First-principles data

According to mBEEF, As1 Fr1 K2 [Fm3̄m, no. 225] has a theoretical E_g of 1.3 eV.
According to HSE06, neutral v_{Mg} in Ge1 Mg3 Rh3 [R3̄m, no. 166] (28-atom cell, from the pure elements) (remark: doubtful: it includes the strain energy of another functional's geometry) has a formation energy E_f of 2.8 eV.
According to PBEsol, rock-salt plutonium monoantimonide has a volume of 29 Å3/atom. Experiment gives it a volume of 30.39 Å³/atom (diffraction).
At the optB88-vdW level, C1 Mg1 Ni1 Rh2 [P4/mmm, no. 123] (remark: doubtful: the average over energy may be far from the value at the Fermi level itself, and can even change the other way) shows a near-Fermi-level density of states (DOS, window half-width ≈ 0.4 eV) of 0.419 states/eV per atom.